Within PBEsol+DMFT, tetragonal niobium arsenide (NbAs) (#109) is found to have a largest long-lived d-shell local moment in the paramagnetic state of 0.049 Bohr magnetons and a largest instantaneous d-shell moment m_inst of 1.731 Bohr magnetons.

Within LAK, Mg2AuAg (P4/mmm) is found to have an average volume per atom of 18.5 Å³/atom.

Within DFT-HSE06, cubic intermetallic HfNiZn2 (#216) is found to have an average volume per atom of 14.7 Å³/atom.

Within r2SCAN+D3(BJ), Ta2Se (P4/nmm) (-2.4% uniaxial strain along [110]) is found to have a frequency of the lowest Γ-point optical mode (negative values denote imaginary frequencies) of 42.35 cm⁻¹.

Within DFT (LDA), tetragonal CaGaSiN (#129) is found to have a formation energy per atom of -0.70 eV atom⁻¹.

monoclinic Zr4BiAs3Se4 (#8) was studied in DFT-r2SCAN, where its formation energy per atom equals -1.18 eV atom⁻¹.

monoclinic ordered Mg0.75Hg0.25Te (#6) was studied in HSE03, where its calculated lowest direct bandgap equals 1.688 eV.

Within MACE-MPA-0+D3(BJ) (machine-learned potential), ThOHI (R-3m) is found to have a formation energy per atom of -2.31 eV atom⁻¹.

GaAlSSe2 (Cc) was studied in PET-OMat-S (machine-learned potential), where its average volume per atom equals 25.1 Å³/atom.

Within PBEsol+D3(BJ)-ATM+SOC, Al3GaP2AsSb (Pmm2) (remark: doubtful) is found to have an orientationally averaged effective hole mass (harmonic average) of 0.248 m0.

Within DFT-HSE06, Zn7S6Te (Imm2) is found to have an average volume per atom of 21.1 Å³/atom.

VTaP2 (Imm2) was studied in r2SCAN+D3(BJ)-ATM, where its average volume per atom equals 14.4 Å³/atom.

rhombohedral barium zirconium oxide (BaZrO3) (#148) was studied in DFT-r2SCAN, where its total (electronic + ionic) dielectric constant equals 15.1. As measured, BaZrO3 (cubic perovskite, Pm-3m) has a static permittivity of 36 (ceramic, 300 K, dielectric spectroscopy).

rhombohedral AgIO3 (#160) was studied in DFT (LDA) (remark: without LO-TO splitting), where its highest Γ-point phonon frequency equals 555 cm⁻¹.

Within PET-OMat-S (machine-learned potential), rhombohedral Ba4N2HBr (#166) (+1.5% biaxial strain in the (0001) plane, other dimensions held) is found to have an energy relative to the unstrained structure of 3.121 meV/atom and a mean in-plane stress σ∥ (positive = tensile) of 1.194 GPa.

tetragonal ordered Cs0.5K0.5NaSe (#99) was studied in PET-OMat-S (machine-learned potential), where its c44 equals 7.47 GPa, its Poisson's ratio (Voigt–Reuss–Hill average) equals 0.294, its longitudinal wave speed cL in a polycrystal equals 3.051 km/s, its S-wave velocity of the polycrystalline material equals 1.649 km/s and its Debye temperature from elastic wave velocities equals 171.6 K.